With GGA-PBE, we obtain for Ga$_3$PAs$_2$ [P3m1, #156] a formation energy of -0.36 eV/atom. Calculations on MoHfN$_2$ [P$\bar{6}$m2, #187] (cell parameters taken from HfZrN$_2$) with LDA yield a mean density of states in a window of roughly ±0.2 eV centred on E$_F$ of 0.677 states/eV per atom. With SevenNet-0 (machine-learned potential), we obtain for Al$_2$AgCo$_2$Ni [P$\bar{4}$m2, #115] (remark: without LO-TO splitting) an ω$_{max}$(Γ) of 516 1/cm. With GGA-PBEsol, we obtain for ZnAgLuP$_2$ [P3m1, #156] (ε_[0001] = -1%, uniaxial) a strain energy per atom of 0.739 meV per atom and a uniaxial normal stress (compression negative) of -1.263 GPa. Calculations on TaLi$_3$O$_4$ [Pmn2$_1$, #31] (ε_[001] = -0.5%, uniaxial) with r²SCAN yield an electron effective mass m* of 0.69 m_0. Calculations on Cu2NiSnS4 [Fmm2] with WC yield a mean density of states in a window of roughly ±0.4 eV centred on E$_F$ of 0.602 states/eV per atom. Calculations on NiCo2SiGe [P-6m2] with GGA-PBE yield a mean density of states in a window of roughly ±0.2 eV centred on E$_F$ of 0.887 states/eV per atom. Calculations on ordered Sc$_{0.75}$Al$_{0.25}$N [Cmmm, #65] ((001) plane strained biaxially by -0.8%) with GGA-PBEsol yield a cell length a of 6.125 Å, a b-axis lattice constant of 8.733 Å, a lattice constant c of 3.112 Å, a volumetric mass density of 4.347 g cm⁻³, an average nearest-neighbour interatomic distance of 2.159 Å and a shortest Sc–X distance (X in the first shell) of 2.183 Å. With vdW-DF-C09, we obtain for MoIn$_2$O$_6$ [P$\bar{3}$1m, #162] a hole effective mass m$_h$* harmonically averaged over directions of 1.020 m_0. With r²SCAN, we obtain for MgCd$_2$SeTe$_2$ [P3m1, #156] a theoretical bandgap of 0.93 eV. Calculations on Y$_2$AsPSe$_8$ [I$\bar{4}$m2, #119] with PW91 (remark: doubtful) yield a mean density of states in a window of roughly ±0.4 eV centred on E$_F$ of 0.262 states/eV per atom. With rev-vdW-DF2, we obtain for GeSi$_3$C$_3$Sn [P3m1, #156] (3 GPa) a relative volume change of -2.564 %. Calculations on AlY$_3$O$_6$ [R$\bar{3}$, #148] with LAK yield an electron effective mass m* of 2.21 m_0. With GGA-PBE, we obtain for FeCo [Pm$\bar{3}$m, #221] a cell volume per atom of 11.5 Å^3/atom. As measured, it has a volume of 11.66 Å³/atom (diffraction). With AM05, we obtain for Zr5TiN6 [Pmmm] (-1% biaxial strain in the (001) plane) a mean density of states in a window of roughly ±0.4 eV centred on E$_F$ of 0.343 states/eV per atom. With LDA, we obtain for Bi$_2$SnPb [R3m, #160] (2 GPa) (remark: doubtful) a lattice constant c of 23.43 Å. Calculations on SnGeSSe [Pmc2$_1$, #26] with r2SCAN+rVV10 yield a cell volume per atom of 24.1 Å^3/atom. With HSE06@PBE, we obtain for Ga3AlAs4 [Pmm2] (+3% uniaxial strain along [100], other dimensions held) a theoretical min. direct gap of 1.239 eV. When Ga0.75Al0.25As (alloy, F-43m) is measured, the band gap is 1.81 eV (film, 300 K, direct, reflectivity). With LDA, we obtain for PtPdFeMn [Pmm2, #25] (remark: not the ground state) a magnetization M of 1.69 Bohr magnetons per atom. With GGA-PBEsol, we obtain for TaSiC$_2$ [P3m1, #156] (P3m1 site ordering, fraction of unlike pairs = 38%) a mean density of states in a window of roughly ±0.4 eV centred on E$_F$ of 0.327 states/eV per atom. Calculations on NaTi2CAs [P4mm] (on the lattice of NaTi2CP) with HSE yield a theoretical bandgap of 0.00 eV. With rev-vdW-DF2, we obtain for Pb$_3$Sn$_3$C$_4$Ge$_2$ [P3m1, #156] a mean density of states in a window of roughly ±0.4 eV centred on E$_F$ of 0.224 states/eV per atom. With CHGNet 0.3.0 (machine-learned potential), we obtain for LuYO$_3$ [P3m1, #156] ((0001) plane strained biaxially by -3%) a cell volume per atom of 13.0 Å^3/atom. With GGA-PBE, we obtain for Ni$_4$Co$_2$W$_6$B [Fd$\bar{3}$m, #227] a cell length a of 10.95 Å. With WC, we obtain for simple cubic Sb a mean density of states in a window of roughly ±0.2 eV centred on E$_F$ of 0.503 states/eV per atom and an avg. Fermi velocity v$_F$ of 15.79 10⁵ m/s. Calculations on PdSi [P2$_1$3, #198] with PET-OMAD-S (machine-learned potential) yield a G$_H$ of 35.18 GPa, an E$_{VRH}$ of 98.73 GPa, a C$_{11}$ of 212.2 GPa, a C$_{12}$ of 148.6 GPa, a C$_{44}$ of 37.63 GPa and a Poisson's ratio (Hill) of 0.403. Calculations on CuSrP [P6$_3$/mmc, #194] with MACE-MPA-0 (machine-learned potential) yield a cell volume per atom of 20.9 Å^3/atom. Calculations on Ga$_2$InSb$_3$ [P6$_3$mc, #186] with PET-OMat-S+D3(BJ) (machine-learned potential) yield a compression modulus of 45 GPa. With GGA-PBE, we obtain for MnCo$_6$O$_8$ [Fm$\bar{3}$m, #225] (remark: not the ground state) a volumetric mass density of 5.923 g cm⁻³, an average nearest-neighbour interatomic distance of 2.020 Å, a cell length a of 8.442 Å and a mean Co-site bond distance (CN = 6) of 2.116 Å. With optB88-vdW, we obtain for ReMo$_3$S$_8$ [Pmm2, #25] ((010) plane strained biaxially by +2%) (remark: doubtful) a mean density of states in a window of roughly ±0.4 eV centred on E$_F$ of 0.267 states/eV per atom. With LDA, we obtain for Al$_2$CoRh [Fm$\bar{3}$m, #225] a mean density of states in a window of roughly ±0.2 eV centred on E$_F$ of 0.380 states/eV per atom and an avg. Fermi velocity v$_F$ of 3.921 10⁵ m/s. Calculations on MoZrO$_5$ [Pm, #6] with LDA yield a theoretical bandgap of 0.76 eV.